Computed values

r2SCAN+rVV10+SOC predicts that Ge2H7NS (Cc) has a conduction-band effective mass of 0.59 mₑ.
r²SCAN predicts that BeCd3SeTe3 (Amm2) has a formation energy of -0.56 eV/atom.
HSE predicts that trigonal AlB2N2P (P3m1) (under 4 GPa) has a relative volume change of -1.746 %.
MEAM (force field) predicts that orthorhombic Co6Mn5Ni (Cmmm) has an average volume per atom of 11.3 A^3/atom.
DFT-LDA gives Ni2In-type Mn2Sn (P6_3/mmc) (FM spin arrangement) (remark: doubtful: it includes the strain energy of another functional's geometry) a formation energy of 0.37 eV/atom.
GGA-PBEsol predicts that Co2B (P63/mmc) has an average volume per atom of 8.7 A^3/atom. Measurements on Co2B (I4/mcm) find a volume of 8.85 Å³/atom (diffraction).
r²SCAN predicts that orthorhombic Fe13Ni (Amm2) (+0.75% (100) biaxial strain) (remark: doubtful: it relaxed to a cell whose proportions differ from the given one's by over 8%) has a net magnetization of 2.66 μB/atom.
DFT-LDA gives trigonal Co4NiPt (P3m1) a density of electronic states g(E) within roughly 0.2 eV on either side of the Fermi level of 0.945 states/eV per atom, an electron spin polarization in an energy window around E_F of -63.15 % and a highest spin magnetic moment among all atomic sites of 1.720 μ_B.
HSE06+D3 predicts that orthorhombic SSeSn (Pmc2_1) has an average volume per atom of 25.1 A^3/atom.
GGA-PBEsol gives L12 Fe3Pt (Pm-3m) (parallel spins) a net magnetization of 2.03 μB/atom. Experiment gives Fe3Pt (Cu3Au (L1_2) type, ordered, Pm-3m) a saturation moment per atom of 2.2 μB (extrapolated to 0 K, magnetization).
GGA-PBEsol predicts that cubic FeInMn6O2 (Fm-3m) has a net magnetization of 2.03 μB/atom.
r²SCAN predicts that tetragonal CuSb3Ti2 (P-4m2) (applied [100]–[001] shear of +3.6%) has a density of electronic states g(E) within roughly 0.2 eV on either side of the Fermi level of 0.690 states/eV per atom, a ΔE vs. the undeformed cell of 3.500 meV per atom and a shearing stress (τ) of 1.576 GPa.
r²SCAN predicts that FePt6Ni (P4/mmm) has a calculated band gap E_g of 0.00 eV.
GGA-PBEsol gives tetragonal CrNi3Pt4 (I4/mmm) a net magnetization of 0.47 μB/atom.
optB88-vdW gives tetragonal MoO2PSr (P4/mmm) (remark: doubtful: it includes the strain energy of another functional's geometry) a formation energy of -1.80 eV/atom.
RPA@r2SCAN gives trigonal INaO6Pt (P312) (remark: doubtful: it includes the strain energy of another functional's geometry) a formation energy of -0.72 eV/atom.
rVV10 predicts that monoclinic Hf3In4PbTe4 (Pm) has a density of electronic states g(E) within roughly 0.4 eV on either side of the Fermi level of 0.566 states/eV per atom.
GGA-PBEsol predicts that Ba3Nb2SnO9 (P-3m1) (+1% biaxial strain in the (10-10) plane) has a density of electronic states g(E) within roughly 0.4 eV on either side of the Fermi level of 0.285 states/eV per atom, a ΔE vs. the undeformed cell of 2.363 meV per atom and an average of the two in-plane principal stresses (tension taken as positive) of 2.978 GPa.
MEAM (force field) gives cubic CoPt7 (Fm-3m) (+1% (001) biaxial strain) a ΔE vs. the undeformed cell of 2.028 meV per atom and an average of the two in-plane principal stresses (tension taken as positive) of 2.147 GPa.
DFT-LDA gives Heusler NbCo2Al (Fm-3m) a density of electronic states g(E) within roughly 0.2 eV on either side of the Fermi level of 0.697 states/eV per atom, an average Fermi velocity of 2.317 10⁵ m/s, an electron spin polarization in an energy window around E_F of 3.22 % and a highest spin magnetic moment among all atomic sites of 0.832 μ_B. As measured, it has an ordered moment of 0.67 μB (for Co).
PET-OMAD-S (machine-learned potential) gives AuInSe2 (R-3m) a formation energy of -0.24 eV/atom.
GGA-PBEsol gives CoRuHf3Si4 (Cm) a formation energy of -0.81 eV/atom.
MACE-MPA-0 (machine-learned potential) gives trigonal In3Sb6Sc2Y (P3m1) a C44 of 25.59 GPa, a Poisson's ratio (Voigt–Reuss–Hill average) of 0.323, a longitudinal acoustic velocity (polycrystalline average) of 3.548 km s⁻¹, a v_t (polycrystal) of 1.813 km s⁻¹ and a Debye temperature derived from elastic moduli of 199.2 K.
r2SCAN+rVV10 gives GeIn2Te4 (R-3m) (on the lattice of GeBi2Te4) an average distance from each atom to its closest neighbor of 2.935 Å and a ⟨d_NN⟩ (In site, 6-fold coordination) of 3.055 Å.
GGA-PBEsol gives UIr2Ge2 (I4/mmm) (remark: not the ground state) a calculated band gap E_g of 0.00 eV.
r2SCAN+D3(BJ) gives laitakarite (Bi4Se3) (R-3m) (uniaxial strain ∥ [11-20]: +2.4%) a ΔE vs. the undeformed cell of 2.842 meV per atom and a uniaxial tensile stress (negative in compression) of 1.226 GPa.
r²SCAN predicts that orthorhombic HfRh5 (Cmmm) (under 4 GPa) has a maximum first-shell bond length around hafnium of 2.775 Å and a relative volume change of -1.529 %.
HSE12s gives Fe4Co4SiGe3 (Cm) a calculated band gap E_g of 0.00 eV.
r2SCAN+D3(BJ) gives HfZr3S3Se5 (Cm) (at 4 GPa) a lattice constant a of 23.88 Å, a b of 3.670 Å, a unit-cell parameter c of 6.337 Å, a ρ of 5.845 g/cm^3, an average distance from each atom to its closest neighbor of 2.579 Å and a distance from zirconium to the closest atom in its first coordination shell of 2.535 Å.
mBEEF predicts that tetragonal CFe2LaZn2 (P4/mmm) has a density of electronic states g(E) within roughly 0.2 eV on either side of the Fermi level of 0.559 states/eV per atom, an electron spin polarization in an energy window around E_F of -40.47 % and a highest spin magnetic moment among all atomic sites of 2.450 μ_B.
vdW-DF-cx gives tetragonal Cd2GeN4Si (I-42m) (-1.5% (001) biaxial strain) a calculated band gap E_g of 0.48 eV.
MACE-MPA-0 (machine-learned potential) gives triclinic Cd3Hg3Se2Sn2Te6 (P1) an average volume per atom of 34.5 A^3/atom.